First-principles data

Within r2SCAN+rVV10, the (201) surface of Ba2La2Se5 [Cmce] (ending in La over BaSe2) is found to have an isotropic surface stress f (tensile positive) of 0.2 N/m.

Within r2SCAN, the (112) surface of Ca2Pd3GaSi4 [P-4m2] (ending in PdSi over Ca2PdGaSi2) is found to have a γ_surf of 1.00 J m⁻².

Within HSE06, S on O's site next to Ti on Hf's site in monoclinic HfO2 [P21/c] is found to have a pair binding energy (energy cost of separating the pair) for (S_O–Ti_Hf)^{••••} formed from S_O^{••••} + Ti_Hf^{×} of 1.57 eV, a pair binding energy (energy cost of separating the pair) for (S_O–Ti_Hf)^{••} formed from S_O^{••} + Ti_Hf^{×} of 0.75 eV, a pair binding energy (energy cost of separating the pair) for (S_O–Ti_Hf)^{×} formed from S_O^{×} + Ti_Hf^{×} of 0.76 eV, a pair binding energy (energy cost of separating the pair) for (S_O–Ti_Hf)′ formed from S_O^{×} + Ti_Hf′ of 0.68 eV and a pair binding energy (energy cost of separating the pair) for (S_O–Ti_Hf)′′ formed from S_O^{×} + Ti_Hf′′ of 0.76 eV.

Within r2SCAN, carbon diffusing interstitially in hexagonal lanthanum oxide (q = +4) (remark: The lowest form's or the saddle's largest moves, in the smaller cell and then in HSE06, add up to over 0.8 Å, so HSE06's value is less sure; At the lowest form, HSE06 distorts the whole of the smaller supercell about twice as far as r2SCAN does) is found to have an energy barrier for migration within the (0 0 1) plane of 1.44 eV and an upper bound on the 3D migration barrier of 2.69 eV.

Within r2SCAN+rVV10, Ba2Mn2Sb2O [P63/mmc] is found to have a mean atomic volume of 27.1 A^3/atom. In the lab, it shows a volume of 27.50 Å³/atom (diffraction).

A vacant indium site (Va_In) in In3AlSb4 [I-42m] (Wyckoff site 2a, (x, y, z) = (0, 0, 0), atomic chemical potentials minimizing the defect formation energy) was studied in r2SCAN+rVV10 with HSE06 band edges, where its defect formation energy E^f for a mid-gap Fermi level equals 2.38 eV.

Within HSE06, As on N's site next to F on N's site in wurtzite GaN [P63mc] is found to have a metastable (2+/+) defect level above the top of the valence band of 2.46 eV, a metastable (2+/+) defect level below the bottom of the conduction band of 0.74 eV, a metastable (+/0) defect level above the top of the valence band of 1.95 eV and a metastable donor ionization energy (+/0) of 1.24 eV.

Within r2SCAN, the (110) surface of Ba11In6O3 [I4/mcm] (outermost layer half a plane of Ba, subsurface Ba6O4 and, on the other side, outermost layer half a plane of Ba, subsurface Ba4In4) is found to have an average surface energy of 0.53 J m⁻² and an average isotropic surface stress (positive = tensile) of 0.6 N/m.